AM05 predicts that rock-salt EuTe (remark: without LO-TO splitting) has a top zone-centre optical mode of 120 cm-1. Experiment gives EuTe (Fm-3m) a highest zone-centre phonon of 110 cm⁻¹ (at 5 K, by far-infrared transmission, on a film).

BLYP predicts that Ti$_3$AlC$_2$ MAX phase (remark: without LO-TO splitting) has a top zone-centre optical mode of 628 cm-1. In the lab, it shows a highest zone-centre phonon of 658 cm⁻¹ (Raman scattering).

revPBE predicts that rock-salt CaSe (space group Fm-3m) (remark: without LO-TO splitting) has a top zone-centre optical mode of 159 cm-1. Experimentally, it has a highest zone-centre phonon of 168 cm⁻¹ (single crystal, infrared reflection).

r2SCAN+rVV10 predicts that chalcopyrite ZnGeP2 (space group I-42d) (remark: without LO-TO splitting) has a top zone-centre optical mode of 398 cm-1. As measured, ZnGeP2 (I-42d) has a highest zone-centre phonon of 399 cm⁻¹ (optical phonon spectroscopy).

LDA gives LiYF$_4$ (space group I4$_1$/a) (remark: without LO-TO splitting) a top zone-centre optical mode of 500 cm-1. When it is measured, the highest zone-centre phonon is 447 cm⁻¹ (Raman).

HSE06+D3 predicts that Rb$_2$ZrF$_6$ (space group P$\bar{3}$m1) (remark: without LO-TO splitting) has a top zone-centre optical mode of 589 cm-1.

revTPSS predicts that WOCl4 (space group I4) (remark: it relaxed far from the starting structure; without LO-TO splitting) has a top zone-centre optical mode of 810 cm-1.

optB86b-vdW gives rock-salt SrSe (space group Fm$\bar{3}$m) (remark: without LO-TO splitting) a top zone-centre optical mode of 138 cm-1. When it is measured, the zone-centre TO phonon is 141 cm⁻¹.

PBE+D3 gives rock-salt CaO (remark: without LO-TO splitting) a top zone-centre optical mode of 276 cm-1. In experiments on it, the highest zone-centre phonon is 311 cm⁻¹.

AM05 gives rhombohedral Bi$_2$Te$_3$ (space group R$\bar{3}$m) (remark: it relaxed far from the starting structure; without LO-TO splitting) a top zone-centre optical mode of 145 cm-1. When it is measured, the highest zone-centre phonon is 134 cm⁻¹ (single crystal, 298 K, A1g Raman mode, bulk, Raman spectroscopy).

HSE06+D3 gives zircon-type HoPO$_4$ (remark: without LO-TO splitting) a top zone-centre optical mode of 1096 cm-1. Experimentally, HoPO4 (I41/amd) has a highest zone-centre phonon of 1055 cm⁻¹ (295 K, micro-Raman).

HSE06 gives Ta$_4$AlC$_3$ MAX phase (remark: without LO-TO splitting) a top zone-centre optical mode of 701 cm-1. As measured, it has a highest zone-centre phonon of 685 cm⁻¹ (α, highest Raman-active mode, E1g, Raman spectroscopy).

vdW-DF3-opt2 gives B1 NaCl (remark: without LO-TO splitting) a top zone-centre optical mode of 175 cm-1. Experimentally, NaCl (Fm-3m) has a highest zone-centre phonon of 164 cm⁻¹ (film, far-infrared transmission).

PBEsol, harmonic, on the crystal relaxed again in that predicts that MgAl$_2$O$_4$ spinel (remark: without LO-TO splitting) has a top zone-centre optical mode of 742 cm-1. Measurements on it find a highest zone-centre phonon of 768 cm⁻¹ (cubic spinel, single crystal, confocal Raman).

PBE+U predicts that skutterudite CoAs$_3$ (space group Im$\bar{3}$) (remark: without LO-TO splitting) has a top zone-centre optical mode of 311 cm-1.

RPBE gives cubic spinel CdCr$_2$O$_4$ (remark: without LO-TO splitting) a top zone-centre optical mode of 626 cm-1. In experiments on it, the highest zone-centre phonon is 647 cm⁻¹ (cubic spinel, single crystal, 290 K, Raman scattering).